{"compound": "Al3P2As", "space_group": "Imm2", "system": "+1.6% isotropic strain within the (001) plane", "method": "DFT (LDA)", "theoretical Eg [eV]": 1.20}
{"compound": "NiFe", "space_group": "C2/m", "method": "DFT-PBEsol", "N(E) within ~0.2 eV of EF [states/eV per atom]": 0.933, "avg. Fermi velocity vF [10⁵ m/s]": 2.651, "spin polarization around the Fermi energy [%]": -55.30, "maximum local spin moment [μ_B]": 2.506, "measured": "Fe0.5Ni0.5 (alloy, Fm-3m): ordered moment = 2.54 μB (single crystal, for Fe, 300 K, disordered, neutron scattering)"}
{"compound": "MnRuCo2Ni4 intermetallic", "space_group": "Pmm2", "method": "DFT-PBEsol", "mass density [g cm⁻³]": 9.697, "average nearest-neighbour interatomic distance [Å]": 2.474, "unit-cell parameter a [Å]": 3.491, "lattice parameter b [Å]": 3.524, "unit-cell parameter c [Å]": 7.080, "average of the 12 shortest interatomic distances from the Ru site [Å]": 2.492}
{"compound": "beta-tin-type InSb", "space_group": "I-4m2", "system": "-0.8% isotropic strain within the (001) plane", "method": "DFT-PBEsol", "strain component in the direction normal to (001) [%]": 0.319}
{"compound": "TiO2 (titanium oxide)", "space_group": "P3_121", "system": "uniaxially strained by +0.5% along [11-20]", "method": "PBE+U", "theoretical Eg [eV]": 3.90, "measured": "unstrained TiO2 (phase not stated): band gap = 3.05 eV (above 800 K)"}
{"compound": "VCuOTe", "space_group": "P4/nmm", "system": "+0.5% isotropic strain within the (001) plane", "method": "DFT-PBE", "net spin moment [μ_B/atom]": 0.52}
{"compound": "antifluorite Li2Se", "method": "GW (G0W0 from PBE)", "theoretical Eg [eV]": 4.53}
{"compound": "nantokite (CuCl)", "method": "DFT (LDA)", "GH [GPa]": 11.58, "Young's modulus (Voigt–Reuss–Hill average) [GPa]": 33.05, "elastic constant C11 [GPa]": 83.95, "elastic constant C12 [GPa]": 70.92, "elastic constant C44 [GPa]": 17.01, "measured": "shear modulus = 8.9 GPa, Young's modulus = 24.8 GPa, C11 = 47 GPa (sphalerite, 300 K), C12 = 36.3 GPa (single crystal, 300 K), C44 = 13.6 GPa (nantokite)"}
{"compound": "WSTe", "system": "sheet", "method": "DFT-PBEsol", "orientationally averaged effective hole mass (harmonic average) [m₀]": 8.442}
{"compound": "Al2AsSb", "space_group": "R3m", "method": "DFT (LDA)", "remark": "without LO-TO splitting", "highest optical phonon frequency at Γ [cm-1]": 365}
{"compound": "WMo2ReS8 (tungsten molybdenum rhenium sulfide)", "space_group": "P3m1", "system": "+2.4% isotropic strain within the (0001) plane", "method": "PBE+D3(BJ)", "strain component in the direction normal to (0001) [%]": -0.989}
{"compound": "SrMg2Bi2 intermetallic", "space_group": "P-3m1", "system": "uniaxially strained by +1.2% along [11-20]", "method": "DFT (LDA)", "theoretical Eg [eV]": 0.58}